{"formula": "Sr3Al2P4", "sg": "C2/c, #15", "case": "hydrogen at an interstitial site", "xc": "the study of a defect (r2SCAN+rVV10, against HSE06's band edges)", "defect's formation energy in mid-gap, under the growth that favours it [eV]": 1.04}
{"formula": "Zr2SeS2(012) surface", "sg": "Fddd, #70", "xc": "r2SCAN meta-GGA", "work function [eV]": 4.07}
{"formula": "Ag2CdGeS4", "sg": "I-4, #82", "xc": "r2SCAN+rVV10", "magnetic moment [μB per atom]": 0.00}
{"formula": "Ag2SiO3", "sg": "P212121, #19", "xc": "the study of doping limits (r2SCAN, against HSE06's band edges)", "n-type doping limit below the conduction-band bottom [eV]": 0.261, "p-type doping limit above the valence-band top [eV]": -0.35}
{"formula": "Bi3AsS3(20-1) surface", "sg": "P21/m, #11", "xc": "r2SCAN+rVV10", "surface energy [J/m²]": 0.37}
{"formula": "TiGeO4", "sg": "P-421m, #113", "xc": "r2SCAN meta-GGA", "volume [Å³ per atom]": 9.9}
{"formula": "PdSe", "sg": "P42/mbc, #135", "xc": "r2SCAN meta-GGA", "formation energy [eV per atom]": -0.39}
{"formula": "CuIn2PS2", "sg": "I-4m2, #119", "xc": "derived from HSE06, and from the study of doping limits (r2SCAN, against HSE06's band edges)", "span between the two doping limits [eV]": 0.95}
{"formula": "LiSrBS3", "sg": "Pnma", "xc": "r2SCAN meta-GGA", "density [g/cm³]": 2.75, "energy above competing phases [meV/atom]": -3, "cohesive energy [eV/atom]": 4.51}
{"formula": "Cu2GaTe3(130) surface", "sg": "Imm2, #44", "xc": "r2SCAN meta-GGA", "surface energy [J/m²]": 0.45}
{"formula": "Nb5Te", "sg": "Cmmm, #65", "xc": "r2SCAN+rVV10", "density [g/cm³]": 8.94, "energy above competing phases [meV/atom]": 58, "cohesive energy [eV/atom]": 6.18, "states at Fermi level [per eV per atom]": 0.63}
{"formula": "Ta5Nb2W5(31-3) surface", "sg": "C2/m, #12", "xc": "r2SCAN meta-GGA", "surface energy [J/m²]": 2.86}
{"formula": "La3ScO6(21-31) surface", "sg": "R-3, #148", "xc": "r2SCAN meta-GGA", "surface energy [J/m²]": 0.99}
{"formula": "Zn15SnGe16As8P24", "sg": "P1, #1", "case": "no spin", "xc": "r2SCANh", "volume [Å³ per atom]": 20.7}
{"formula": "MnMoTeO6", "sg": "P21212, #18", "xc": "r2SCAN+U+rVV10", "formation energy [eV per atom]": -1.74}
{"formula": "Ba2GdMoO6", "sg": "I4/m, #87", "xc": "r2SCAN meta-GGA", "calculated band gap [eV]": 0.00}
{"formula": "MgZnSnO4", "sg": "Imma", "xc": "r2SCAN meta-GGA", "formation energy [eV per atom]": -2.14}
{"formula": "Ti4TaAl3(001) surface", "sg": "I4/mcm, #140", "xc": "r2SCAN meta-GGA", "work function [eV]": 3.92}
{"formula": "orthorhombic GeS", "xc": "rev-vdW-DF2", "barrier to sliding [meV/Å²]": 8.07, "barrier to sliding, at the harder gap if there are two [meV/Å²]": 8.07}
{"formula": "BaCu2S2", "sg": "Pnma, #62", "xc": "r2SCAN+rVV10", "volume [Å³ per atom]": 18.9, "expt.": "volume 19.51 Å³/atom (diffraction)"}
{"formula": "PtSi3P2", "sg": "P1, #1", "xc": "evGW0", "calculated band gap [eV]": 1.13}
{"formula": "Ca2Hf7O16", "sg": "R-3", "xc": "r2SCAN+rVV10", "magnetic moment [μB per atom]": 0.00}
{"formula": "Cs16AgCu15Se16", "sg": "C2/m, #12", "xc": "HSEsol", "volume [Å³ per atom]": 32.6}
{"formula": "Na3ScF6", "sg": "R3, #146", "xc": "r2SCAN meta-GGA", "volume [Å³ per atom]": 13.3, "expt.": "Na3ScF6 (P21/c): volume 13.20 Å³/atom (diffraction)"}